Formula & Symmetry & Case & Theory & Remark & Result & experiment \\
\hline
Ti$_{2}$SiN & #166 & - & PET-OMat-S (machine-learned potential) & - & G$_{Hill}$ 39.95 GPa; VRH-averaged elastic modulus E 110.8 GPa; elastic constant C$_{11}$ 230.7 GPa; elastic constant C$_{12}$ 119.0 GPa; elastic constant C$_{13}$ 129.3 GPa; elastic constant C$_{33}$ 265.1 GPa & - \\
rubidium trifluorozincate & #221 & using the RbCdF$_{3}$ cell parameters & DFT-r2SCAN & - & calculated electronic band gap 4.0 eV & - \\
2H-niobium(IV) sulfide & - & P = 6 GPa & rSCAN & - & electronic DOS in a window of about ±0.2 eV centered on the Fermi energy 0.804 states/eV per atom & - \\
Si6GeSn5 & P3m1 & -3% biaxial strain in the (0001) plane & DFT-PBEsol & - & V/N 26 Å³/atom & - \\
Ag$_{2}$SbPS$_{4}$ & #12 & - & DFT-PBEsol & - & ⟨d⟩ from the Sb site to its 6 NNs 2.717 Å & - \\
In$_{2}$Ga$_{2}$P$_{3}$As & #6 & - & DFT-r2SCAN & - & harmonic mean of the directional hole effective masses 0.200 mₑ & - \\
tantalum platinum silicide TaPtSi & #216 & P = 16 GPa & DFT-PBE & - & calculated electronic band gap 0.0 eV & - \\
In$_{3}$GaSe$_{3}$S & #156 & +1% equibiaxial strain in (0001) & PBE+D3(BJ) & - & calculated electronic band gap 0.3 eV & - \\
Li2CoMn3O8 & R3m & +1% biaxial strain in the (0001) plane, other dimensions held & DFT-PBEsol & - & total magnetic moment per atom 0.4 Bohr magnetons per atom & - \\
hcp Cu & P63/mmc & -1.2% biaxial strain in the (11-20) plane & WC & - & V/N 11 Å³/atom & unstrained Cu (Fm-3m): volume = 11.79 Å³/atom (293 K, diffraction) \\
La2AlInGeSi & Imm2 & +1.5% uniaxial strain along [100] & DFT (LDA) & - & calculated electronic band gap 0.0 eV & - \\
3C-aluminium nitride & - & - & DFT-HSE06 & - & calculated electronic band gap 4.6 eV & band gap = 5.34 eV (zincblende) \\
β-cristobalite silicon(IV) oxide & #122 & +1% biaxial strain in (001), no Poisson relaxation & HSE06@PBE & - & calculated electronic band gap 7.5 eV & unstrained SiO2 (hexagonal, P3121): band gap = 8.9 eV (direct) \\
barium strontium cadmium arsenide BaSrCd$_{4}$As$_{4}$ & #164 & P = 0.5 GPa & PBE0@PBE & - & calculated minimum direct band gap 1.436 eV & - \\
caesium lead chloride & #160 & +0.5% equibiaxial strain in (0001) & DFT-PBEsol & without LO-TO splitting & maximum zone-center phonon frequency (no LO-TO splitting) 137 cm-1 & - \\
antiferrodistortive strontium titanium trioxide & - & -3.6% equibiaxial strain in (001) & DFT-PBE & - & a 5.363 Å; lattice parameter c 8.134 Å; density 5.208 g cm⁻³; mean distance to the closest neighbouring atom 2.075 Å; shortest Sr–neighbor distance in the first coordination shell 2.578 Å; maximum distance from Sr to its first-shell neighbors 3.002 Å & unstrained SrTiO3 (isometric, Pm-3m): density = 5.13 g/cm³ (single crystal); unstrained SrTiO3 (tetragonal, I4/mcm): a = 5.51, c = 7.798 Å (below 105 K) \\